AlAsIn$_2$P$_2$ (P3m1, trigonal), -3% (0001) biaxial strain / AM05 / calculated minimum direct energy gap: 0.803 eV
SSe$_7$W$_4$ (P3m1, trigonal), [11$\bar{2}$0] axis strained uniaxially by -3% / MACE-MPA-0+D3(BJ) (machine-learned potential) / strain energy per atom: 11.86 meV atom⁻¹ / applied uniaxial stress (σ > 0 for tension): -6.404 GPa
hcp Pt (P63/mmc) / PBEsol / volume: 15.1 Å^3/atom [observed: Pt (Fm-3m): volume 15.09 Å³/atom (diffraction)]
YNi3Sn2 (P-62m) / PBE / net magnetization: 0.00 μ_B/atom
CaCu$_5$ (P6/mmm, hexagonal) / RPBE / heat of formation: -0.11 eV per atom
N$_2$NbTa (P$\bar{6}$m2, hexagonal), +3% (0001) biaxial strain / PBEsol / strain along the (0001) plane normal: -1.634 %
Ag$_4$Ge$_4$LaLi (P4mm, tetragonal) / MACE-MPA-0 (machine-learned potential) (remark: without LO-TO splitting) / highest Γ-point phonon frequency: 201 cm-1
Mg$_3$P$_2$ (Pn$\bar{3}$m, cubic) / r2SCAN+D3(BJ) / lowest ω$_{opt}$(Γ) (< 0 if imaginary): 24.69 cm-1 / orientationally averaged electronic relative permittivity ε$_r$,∞: 6.906 / zero-frequency electronic refractive index (directional average): 2.628 / linear birefringence (e-ray index minus o-ray index): 0.000
Bi$_2$SeTe$_2$ (R$\bar{3}$m, rhombohedral), -2% (0001) biaxial strain / GFN1-xTB (tight binding) / strain energy per atom: 3.633 meV atom⁻¹ / average of the two in-plane principal stresses (tension taken as positive): -1.028 GPa
CN$_3$Nb$_3$Ti (P4/mmm, tetragonal), -1% (001) biaxial strain / r²SCAN / strain along the (001) plane normal: 0.564 %
InCuH2O2 (P-4m2) / PBE (remark: doubtful) / density of states within about 0.2 eV of the Fermi energy: 0.111 states/eV per atom
ZrPd5 (F-43m) / PET-OMat-S (machine-learned potential) (remark: without LO-TO splitting) / highest Γ-point phonon frequency: 331 cm-1
AlGaPSb (Pmm2, orthorhombic) / LDA / arithmetic mean of the Voigt and Reuss shear moduli: 40.61 GPa / VRH Young's modulus: 102.0 GPa / ν$_H$: 0.256 / empirical-model Hv: 6.132 GPa / longitudinal wave velocity of the polycrystalline aggregate: 5.322 km/s
MoS$_3$SeW, nanosheet, uniaxial strain ε$_{yy}$ = -0.8%, y in-plane and ⊥ shortest lattice vector / r²SCAN / strain energy per atom: 0.867 meV atom⁻¹ / uniaxial stress (tension positive): -1.085 N/m
O$_3$SnZn$_2$ (P6$_3$mc, hexagonal) / PBE / heat of formation: -1.22 eV per atom
BiCu$_6$In (Pmm2, orthorhombic) / PBE (remark: doubtful) / distance from copper to the furthest atom in its first coordination sphere: 3.253 Å